Simulation summary

Compound; Space group; System; Theory; Remark; Result; lab value
Zr₂YCa₃N₆; No. 12; -; PBEsol; without LO-TO splitting; ω_max(Γ) 571 cm^-1; -
SnGe₇Si₄; No. 6; neutral tin self-interstitial, 24-atom cell; r²SCAN; -; largest atomic shift in the host crystal 1.607 Å; -
chalcopyrite copper aluminium diselenide; -; -; r2SCAN+D3(BJ)-ATM+SOC; -; "theoretical largest spacing between adjacent energy levels near the Fermi level 1.485 eV; theoretical energy gap between occupied and unoccupied states 1.485 eV"; band gap 2.5 eV (optical absorption and thermoreflectance)
GaZnMg₆; No. 12; neutral antisite magnesium on the zinc sublattice, 32-atom cell; PBEsol; -; N(E) within ~0.4 eV of EF 0.394 states/eV per atom; -
IrRuLa₄; No. 65; (100) face, 18.8 Å film; PBEsol; -; E_surf 0.77 J/m^2; -
CuTlSe; No. 129; free-standing 2D crystal, 1 layer; LDA; -; ionization potential (IP) 3.53 eV; -
SnCu₂S₂Se; No. 36; (110) face, 11.6 Å film; PBEsol; -; EA 4.77 eV; -
Sn₃In₇; No. 186; substitutional mercury impurity at the indium site (6-fold site), 1 in 28; MACE-MPA-0 (machine-learned potential); -; substitution energy E_sub -0.04 eV; -
RhMg₂; No. 63; (110) face, 12.4 Å film; HSE06; -; N(E) within ~0.2 eV of EF 0.278 states/eV per atom; -
ZnPd₂Pt₅; No. 139; substitutional aluminum impurity at the platinum site (next to 8 Pt and 4 Zn), 1 in 25; r2SCAN+SOC; doubtful: it includes the strain energy of another functional's geometry; substitution energy E_sub -2.24 eV; -
NiRu₄; No. 71; (001) face, 13.1 Å film; r²SCAN; -; E_surf 2.81 J/m^2; -
tetragonal zinc orthotitanate; -; substitutional vanadium impurity at the titanium site, 1 in 4; PBEsol; -; substitution energy E_sub 2.38 eV; -
Ni; R-3m; (10-11) surface, 10.5 Å film; HISS; doubtful: the cells may be in different spin or electronic states, so their differences needn't come from the stated change; total magnetic moment per atom 0.90 Bohr magnetons per atom; -
Bi₄O₇; No. 2; -; PBEsol+D3; doubtful: it includes the strain energy of another functional's geometry; E_f -1.20 eV atom⁻¹; -
Al₃Ru₅Ta₂; No. 2; neutral antisite aluminum on the ruthenium sublattice (site 2 of 3), 30-atom cell; r2SCAN+SOC; -; N(E) within ~0.4 eV of EF 0.311 states/eV per atom; -
Sr₃BSbO₃; No. 194; substitutional phosphorus impurity at the antimony site, 1 in 6; HSE06; doubtful: it includes the strain energy of another functional's geometry; substitution energy E_sub 0.32 eV; -
DyAgSn; P63mc; (10-10) surface, 4.1 Å film; SCAN+rVV10; doubtful: it includes the strain energy of another functional's geometry; E_surf 1.33 J/m^2; -
HfZr4NbN6; P3m1; C substituting for N (site 5 of 6), 1 in 18; r²SCAN; doubtful; substitution energy E_sub 0.94 eV; -
Co₅FeMn; No. 10; -; MEAM (force field); -; "transverse elastic wave velocity in the polycrystal 2.934 km/s; ΘD (elastic) 436.1 K"; -
Co₂RuLa; No. 160; (112̄0) face, 6.2 Å film; PBEsol; -; total magnetic moment per atom 0.64 Bohr magnetons per atom; -
Al₄Cu₂Fe; No. 139; substitutional cobalt impurity at the copper site, 25% Co; HSE06; -; "N(E) within ~0.4 eV of EF 0.235 states/eV per atom; spin polarisation near the Fermi level -24.84 %; net spin magnetization integrated over the cell 4.754 μB; largest atomic spin magnetic moment 2.073 μB"; -
CoZr₂; No. 140; -; r²SCAN; -; K0 122 GPa; bulk modulus 100 GPa (tetragonal CuAl2-type, 303 K, high-pressure synchrotron XRD)
InGa3N2As2; P3m1; neutral In vacancy, 32-atom cell, from the pure elements; HSE06; doubtful: it includes the strain energy of another functional's geometry; formation enthalpy -0.68 eV; -
θ-Ga₂Cu; No. 123; (001) face, 11.5 Å film; PBEsol; doubtful; workfunction 4.75 eV; -